Calculated properties

1. scandium indium aluminum nitride (Sc2InAlN4) (No. 166), ε_biax = -0.75% in the (0001) plane: r²SCAN energy relative to the unstrained cell 2.164 meV/atom, mean in-plane stress, positive in tension -3.934 GPa
2. iron silicide (Fe2Si) (No. 164), +2.25% shear, axes [0001] and [11-20]: CHGNet 0.3.0 (machine-learned potential) (remark: without LO-TO splitting) highest zone-center phonon 263 cm-1
3. Ag2HgSnSe3S (No. 8): GGA-PBEsol highest zone-centre vibration of the computed cell 304.1 cm⁻¹, energy of mixing from Ag2HgSnS4 and Ag2HgSnSe4 in the I-42m structure 0.817 meV/atom
4. Ti4N2AsSb (P-6m2): r²SCAN lattice constant a 3.220 Å, lattice constant c 12.17 Å, density 6.324 g/cm³, mean distance to the nearest neighbour 2.279 Å
5. Y-Sc-Al compound YScAl4 (No. 216): r²SCAN Poisson's ratio (Hill average) 0.188, longitudinal speed of sound in a polycrystal 7.240 km/s, transverse speed of sound in a polycrystal 4.487 km/s, elastic Debye temperature 550.9 K
6. Si6C4SnGe (No. 8): optB88-vdW (remark: doubtful: it includes the strain energy of another functional's geometry) energy of mixing from Si3C2Sn and Si3C2Ge in the P3m1 structure 2.698 meV/atom
7. sodium mercury aluminum sulfide (NaHg2AlS4) (No. 121): GGA-PBEsol elastic constant C13 44.15 GPa, elastic constant C33 48.41 GPa, elastic constant C44 22.18 GPa, Poisson's ratio (Hill average) 0.365, longitudinal speed of sound in a polycrystal 3.702 km/s, transverse speed of sound in a polycrystal 1.705 km/s
8. AlNbO4 (I41md): HSE (remark: without LO-TO splitting) highest zone-center phonon 880 cm-1
9. Li-Nb-Cu compound LiNbCu4 (No. 216): GGA-PBEsol lowest optical phonon at the zone centre (negative if imaginary) 89.57 cm⁻¹
10. B2NP (No. 115): vdW-DF3-opt2 volume 8.7 Å³/atom
11. manganese vanadium cobalt silicide (MnVCo6Si4) (No. 12), at the lattice parameters of MnVCo6Ga4: optB86b-vdW density of states within about 0.4 eV of the Fermi level 0.783 states/eV per atom, spin polarisation near the Fermi level -0.13 %, largest spin moment on one atom 3.175 μB
12. Mg-Ir-Pd-In compound Mg3Ir2PdIn3 (No. 189): r2SCAN+SOC formation energy -0.35 eV/atom
13. Ta2NbAsP2 (Amm2): MACE-MPA-0 (machine-learned potential) bulk modulus 201 GPa
14. CdI2-type SiS2 (P-3m1), +1% uniaxial strain along [11-20]: HSE06+BSE binding energy of the lowest direct exciton 0.337 eV
15. Sr3SiO (No. 74): MACE-MPA-0+D3(BJ) (machine-learned potential) formation energy -1.47 eV/atom
16. In2S3 (R-3m): DFT-LDA volume 21.2 Å³/atom [expt.: In2S3 (R-3c): volume = 21.83 Å³/atom (diffraction)]